Computed values

formula & space group & system & method & result & lab value \\
\hline
FeAsS & P21/c & (100) surface, no spin & DFT (r2SCAN) & surface energy γ 1.18 J m⁻² & - \\
CuCd$_{2}$InS$_{4}$ & I$\bar{4}$2m & - & derived from AFQMC on cohesion (with the RPA's size correction) & correlation energy contribution to cohesion 1.40 eV atom⁻¹ & - \\
antiperovskite Sc$_{3}$InN & Pm$\bar{3}$m & - & DFT (r2SCAN) & bulk modulus K 113 GPa & - \\
alpha-sodium metaaluminate & - & - & hybrid DFT (HSE06) & calculated minimum vertical gap between the valence and conduction bands 6.86 eV & - \\
HfZrN$_{2}$ & R$\bar{3}$m & - & DFT (r2SCAN) & crystallographic density D$_{x}$ 10.44 g/cm3; energy above the convex hull of competing phases 50 meV/atom; atomisation energy per atom 7.33 eV atom⁻¹; density of states at the Fermi level 0.31 per eV per atom & - \\
alpha-MnSe & Fm-3m & - & DFT (r2SCAN) & crystallographic density D$_{x}$ 5.58 g/cm3; energy above the convex hull of competing phases 40 meV/atom; atomisation energy per atom 3.78 eV atom⁻¹ & density = 5.55 g/cm³ (288 K), cohesive energy = 697.9 kJ/mol (α, 0 K, mass spectrometry) \\
rubidium germanium tribromide (RbGeBr$_{3}$) & Pna2$_{1}$ & - & r2SCAN+rVV10 & shear modulus G 7 GPa; elastic modulus 17 GPa & - \\
vanadium trioxide (V$_{2}$O$_{3}$) & C2/c & - & r2SCANh & electronic band gap (r2SCANh hybrid meta-GGA) 1.43 eV; E$_{g}$,dir − E$_{g}$ (r2SCANh) 0.10 eV & band gap = 0.6 eV (at an unstated temperature) \\
(103)-oriented Fe$_{2}$Co surface & I4/mmm & - & DFT (r2SCAN) & surface energy γ 2.68 J m⁻² & - \\
AgCd$_{2}$AlS$_{4}$ & Pmn2$_{1}$ & - & r2SCAN+rVV10 & crystallographic density D$_{x}$ 4.41 g/cm3; atomisation energy per atom 3.58 eV atom⁻¹ & - \\
Cu$_{2}$CoTeO$_{6}$ & I2$_{1}$2$_{1}$2$_{1}$ & - & r2SCAN+U & maximum local magnetic moment 2.59 Bohr magnetons; saturation magnetization 0.00 T; magnetic energy difference ΔE = E$_{other}$ − E$_{FM}$ (lowest-energy other order) -8.6 meV per magnetic atom & - \\
LuSnSbO$_{6}$ & P312 & - & DFT (r2SCAN) & shear modulus G 95 GPa; elastic modulus 244 GPa & - \\
(10$\bar{1}$1)-oriented V$_{7}$W surface & R$\bar{3}$m & - & DFT (r2SCAN) & surface energy γ 2.54 J m⁻² & - \\
Ag$_{2}$GeSeS$_{2}$ & Cmc2$_{1}$ & - & r2SCAN+rVV10 & bulk modulus K 55 GPa & - \\
NaAg4F5 & I4/m & (001) surface & r2SCAN+rVV10 & surface energy γ 0.48 J m⁻² & - \\
RbLiTe & P4/nmm & - & r2SCAN+rVV10 & magnetic moment 0.00 μB per atom & - \\